β-tellurium(VI) oxide by r2SCAN meta-GGA (remark: doubtful: two programs disagree under PBEsol) → computed energy band gap 1.94 eV; vs experiment: band gap 3.1 eV (reanalysis of a published diffuse reflectance spectrum)
W2TaTi [Pmmm] by r2SCAN+SOC → computed energy band gap 0.00 eV
Cu2MgGeTe4 [I-42m], +4.5% biaxial strain in the (001) plane, other dimensions held by DFT (PBEsol) → computed energy band gap 0.00 eV
Ni2FeS4 [C2/m], on the lattice of FeNi2Se4 by HSE06 hybrid DFT (remark: doubtful) → computed energy band gap 0.00 eV